| formula | symmetry | system | method | remark | result | expt. |
|---|---|---|---|---|---|---|
| VRhSb | F-43m | pressure: 5 GPa | r2SCAN meta-GGA | - | density of states within about 0.2 eV of the Fermi level 0.681 states/eV per atom; mean Fermi velocity 2.003 10⁵ m/s; spin polarisation near the Fermi level 99.91 %; largest spin moment on one atom 1.232 μB | - |
| Y3ScIr4 | P4/mmm | - | r2SCAN meta-GGA | doubtful | resistivity at 300 K 3.1 μΩ cm | - |
| NaInSnF6 | P312 | +1% biaxial strain parallel to (0001) | r2SCAN meta-GGA | - | energy relative to the unstrained cell 0.469 meV/atom; mean in-plane stress, positive in tension 0.414 GPa | - |
| chalcopyrite CdGeAs2 | I-42d | -3% uniaxial strain along [110] | MACE-MPA-0+D3(BJ) (machine-learned potential) | - | lowest optical phonon at the zone centre (negative if imaginary) 29.67 cm⁻¹ | - |
| GeSnO3 | R-3c | - | mTASK | - | electron effective mass 0.77 m_e | - |
| Cu2SiS2Se | Imm2 | - | LAK | doubtful: it includes the strain energy of another functional's geometry | formation energy -0.53 eV/atom | - |
| Al4N3Sb | Pm | - | DFT (PBEsol) | - | density of states within about 0.2 eV of the Fermi level 0.210 states/eV per atom | - |
| Pd7In | I4/mmm | - | r2SCAN meta-GGA | - | lattice constant a 3.940 Å; lattice constant c 15.89 Å; density 11.57 g/cm³; mean distance to the nearest neighbour 2.781 Å; shortest distance from Pd to its first shell of neighbours 2.779 Å; longest distance from Pd to its first shell of neighbours 2.812 Å | - |
| MoCr7 | I4/mmm | - | PET-OMat-S (machine-learned potential) | - | volume 12.2 Å³/atom | - |
| ZrSi2O6 | P-31m | - | HSE06 hybrid DFT | - | calculated smallest direct gap 5.685 eV | - |
| SiC | Imm2 | +1.5% biaxial strain parallel to (001) | DFT (PBEsol) | - | volume 11.5 Å³/atom | unstrained SiC (R3m): volume 10.35 Å³/atom (diffraction) |
| PbGeSi | C2/m | in the unit cell of SnGeSi | r2SCAN meta-GGA | - | mean distance to the nearest neighbour 2.452 Å; mean distance from the Pb site to its 4 nearest neighbours 2.708 Å | - |
| HfNi2As2 | P-3m1 | - | vdW-DF3-opt2 | - | density of states within about 0.2 eV of the Fermi level 0.583 states/eV per atom | - |
| RuCo2Si3 | P4/mmm | - | DFT (PBEsol) | - | elastic constant C33 444.8 GPa; elastic constant C44 74.21 GPa; Poisson's ratio (Hill average) 0.352; longitudinal speed of sound in a polycrystal 6.912 km/s; transverse speed of sound in a polycrystal 3.299 km/s; elastic Debye temperature 495.3 K | - |
| Sn3S2BrCl | Cm | in the unit cell of Pb3S2BrCl | DD-RSH-CAM+SOC | - | calculated band gap 1.34 eV | - |
| MgCd3S2Se2 | R-3m | - | DFT (PBEsol) | - | volume 20.4 Å³/atom | - |
| Rh2PtCuAl4 | R-3m | - | DFT (PBEsol) | - | bulk modulus 189 GPa | - |
| La2ZnCu | Amm2 | - | HSE06 hybrid DFT | - | calculated band gap 0.00 eV | - |
| Ti4Cr | I4/m | biaxially strained by +3% in the (001) plane, cell otherwise fixed | HSE06 hybrid DFT | - | calculated band gap 0.00 eV | - |
| CdZn2S3 | P3m1 | +1.6% biaxial strain parallel to (11-20) | PBE0@PBE | - | calculated band gap 3.13 eV | - |
| TiTeH2 | R-3m | - | TM | - | density of states within about 0.2 eV of the Fermi level 0.188 states/eV per atom | - |
| RhAs2 | P21/c | - | DFT (PBEsol) | without LO-TO splitting | highest zone-center phonon 299 cm-1 | - |
| Ta2NiIrPt2Zn2 | C222 | +0.8% biaxial strain parallel to (001) | SOGGA | - | density of states within about 0.2 eV of the Fermi level 0.603 states/eV per atom; energy relative to the unstrained cell 2.503 meV/atom; mean in-plane stress, positive in tension 3.575 GPa | - |
| BiTeF | P63mc | - | r2SCAN+D3(BJ)-ATM | - | mean electronic relative permittivity 8.085; long-wavelength refractive index (mean over directions) 2.844 | - |
| LaAuO2 | R-3m | - | DFT-LDA | - | volume 18.5 Å³/atom | - |
| GaAlS2Se | Cm | +1% biaxial strain parallel to (100) | r2SCAN meta-GGA | - | lattice constant a 12.41 Å; lattice constant b 3.789 Å; lattice constant c 5.533 Å; density 3.384 g/cm³; mean distance to the nearest neighbour 2.267 Å; shortest distance from Ga to its first shell of neighbours 2.210 Å | - |
| LaYTl2S4 | P2/m | +0.8% biaxial strain parallel to (001) | MACE-MPA-0 (machine-learned potential) | - | energy relative to the unstrained cell 0.890 meV/atom; mean in-plane stress, positive in tension 0.625 GPa | - |
| WRh2Ni | I4/mmm | - | DFT-LDA | - | calculated band gap 0.00 eV | - |
| chalcopyrite In0.5Ga0.5P | - | - | OFR2 | - | energy relative to the P-4m2 structure -17.22 meV/atom | - |
| Sc3ZrCu2 | P4/mmm | -1.2% biaxial strain parallel to (001) | DFT (PBEsol) | - | density of states within about 0.2 eV of the Fermi level 0.901 states/eV per atom; energy relative to the unstrained cell 2.564 meV/atom; mean in-plane stress, positive in tension -1.742 GPa | - |
| PbZrO3 | P21/m | pressure: 16 GPa | HSE06 hybrid DFT | - | calculated band gap 3.67 eV | - |
| Pd2ZnAl | P4/mmm | on the lattice of Pd2AuAl | r2SCAN meta-GGA | - | resistivity from phonons at 300 K (in the basal plane) 16.50 μΩ cm; resistivity from phonons at 300 K (along c) 9.676 μΩ cm; electron-phonon coupling constant λ 0.611; electrons' mean free path at 300 K 9.824 nm | - |